We ran r2SCAN meta-GGA on AuSn2Sb3 (Cc) and found that its volume is 33.8 Å³/atom. When SrPd4O8 (R-3m) is calculated with CHGNet 0.3.0 (machine-learned potential), the volume is 15.0 Å³/atom. We ran DFT (PBEsol) on SrPdBr6 (R-3m) and found that its volume is 31.9 Å³/atom. When Sc3Cd2In (P4/mmm) (-1.2% biaxial strain in the (100) plane) is calculated with DFT (PBEsol), the volume is 21.2 Å³/atom. We ran r2SCAN meta-GGA on YCu2AlIn (I4mm) (at 5 GPa) and found that its volume is 17.9 Å³/atom. We ran r2SCAN meta-GGA on tetragonal Au2CuTiTe4 (I-42m) and found that its volume is 29.1 Å³/atom. We ran DFT (PBEsol) on trigonal Mg2Hg2SSe3 (P3m1) and found that its volume is 26.7 Å³/atom. When cubic Ti6CoPd (Pm-3) is calculated with HSE06 hybrid DFT, the volume is 15.2 Å³/atom. In experiments on unstrained CoPt (P4/mmm), the volume is 13.34 Å³/atom (diffraction). When CoPt (P-3m1) (-0.5% biaxial strain in the (0001) plane) is calculated with DFT (PBEsol), the volume is 13.0 Å³/atom. When trigonal Ta2MoS2Se4 (P3m1) is calculated with rev-vdW-DF2, the volume is 21.2 Å³/atom. We ran DFT (PBEsol) on rhombohedral Pb2CGe (R3m) (uniaxial strain ε = +0.75% along [0001]) and found that its volume is 24.8 Å³/atom. We ran r2SCAN meta-GGA on cubic Mg6GeO8 (Fm-3m) (+0.8% (001) biaxial strain) and found that its volume is 9.9 Å³/atom. We ran PET-OMat-S (machine-learned potential) on tetragonal Co4Pt5 (I4/mmm) and found that its volume is 13.7 Å³/atom. When tetragonal Mo4CrSi3 (I4/mcm) is calculated with DFT (PBEsol), the volume is 13.5 Å³/atom. We ran PET-OMat-S (machine-learned potential) on cubic Zr4Fe7Ge6 (Im-3m) (+3% (001) biaxial strain) and found that its volume is 15.2 Å³/atom. We ran DFT (PBEsol) on monoclinic CoRuNi16 (C2/m) and found that its volume is 10.6 Å³/atom.